When ZnGa2GeN4 (Pmm2) is calculated with optPBE-vdW, the V/N is 12 Å³/atom. When Fe3GaSi2 (P6/mmm) is calculated with HSE12, the V/N is 14 Å³/atom. We ran PBEsol on Ag (+1% uniaxial strain along [110]) and found that its V/N is 17 Å³/atom. Experiment gives unstrained Ag (Fm-3m) a volume of 16.87 Å³/atom (diffraction). We ran PBEsol on TaMoAs2 (Imm2) and found that its V/N is 16 Å³/atom. We ran MACE-MPA-0 (machine-learned potential) on SrCaBr2 (R-3m) and found that its V/N is 38 Å³/atom. When Sc2AlGaN4 (R3m) is calculated with r²SCAN+D3(BJ), the V/N is 10 Å³/atom. When MgZrO3 (R3c) is calculated with rigid-ion Morse (force field), the V/N is 12 Å³/atom. When CaAgSb (F-43m) is calculated with r²SCAN-L, the V/N is 26 Å³/atom. When CaAgSb (Pnma) is measured, the volume is 24.75 Å³/atom (diffraction). When Al6N2P2SbAs (P1) is calculated with PET-MAD-S 1.6 (machine-learned potential), the V/N is 18 Å³/atom. When Sc3SiTe2 (Immm) is calculated with PET-OMAD-S (machine-learned potential), the V/N is 23 Å³/atom. When Cu2O (Pn-3m) is calculated with optB88-vdW, the V/N is 13 Å³/atom. Measurements on Cu2O (Pn-3m) find a volume of 12.96 Å³/atom (diffraction). We ran PBEsol on Pb4CGe3 (P3m1) and found that its V/N is 27 Å³/atom.